We ran revPBE on Ta2VTiC2 [P3m1] and found that its mean atomic volume is 13 Å³ per atom.
We ran PBEsol on antiperovskite K3IO and found that its mean atomic volume is 29 Å³ per atom. Experimentally, it has a volume of 29.49 Å³/atom (diffraction).